Crystal	Symmetry	System	Method	Remark	Volume [Å³/atom]	experimental value
CoNi2Si6	I4/mmm	+2% uniaxial strain along [100]	PET-OMAD-S (machine-learned potential)	-	12.9	-
Ag2InSb	No. 123	-	DFT (PBEsol)	-	20.7	-
MnP-type NiSi	No. 62	-0.5% uniaxial strain parallel to [010]	GFN1-xTB (tight binding)	doubtful: it relaxed to a cell whose proportions differ from the given one's by over 8%	13.9	unstrained NiSi (Pnma): volume = 12.09 Å³/atom (diffraction)
Sn4S7Se	No. 160	-2% uniaxial strain parallel to [0001]	DFT (PBE)	-	24.6	-
LaBiAl2O6	No. 123	-	DFT-LDA	-	10.4	-
Ru2CoNiAl4	Cmmm	-3% biaxial strain in the (001) plane	DFT (r2SCAN)	-	12.1	-
AgCu2Sn	No. 25	-2.25% uniaxial strain parallel to [001]	DFT-LDA	-	15.0	-
Ba2CoB6O12	No. 148	-	PBE+U	-	11.9	volume = 11.51 Å³/atom (diffraction)
Cr2FeRuN	No. 123	under an applied pressure of 1.5 GPa	DFT (r2SCAN)	-	10.5	-
YScIn2N4	No. 69	-1.5% uniaxial strain parallel to [010]	PET-OMat-S (machine-learned potential)	-	13.0	-
CdZn2S3	No. 146	(0001) plane strained biaxially by -1%	Stillinger-Weber (force field)	-	21.2	-
Sn2SSe	No. 25	-0.75% uniaxial strain parallel to [001]	SevenNet-0 (machine-learned potential)	-	26.9	-